Computed values

DFT-PBEsol predicts that BaLaAlO4 [I4mm] has a computed band gap E_g of 2.65 eV.
MACE-MPA-0 (machine-learned potential) predicts that CaZrO₃ (calcium zirconate) [Cm] (-2.4% isotropic strain within the (010) plane) has a V/N of 13.2 Å^3/atom. Experiment gives unstrained CaZrO3 (Pm-3m) a volume of 12.99 Å³/atom (diffraction).
DFT-PBEsol gives In3AlO6 [Cm] (remark: doubtful: it includes the strain energy of another functional's geometry) a ΔE_f of -1.87 eV atom⁻¹.
SCAN predicts that Al₂As₂BSb [Imm2] (remark: doubtful: it includes the strain energy of another functional's geometry) has a ΔE_f of -0.20 eV atom⁻¹.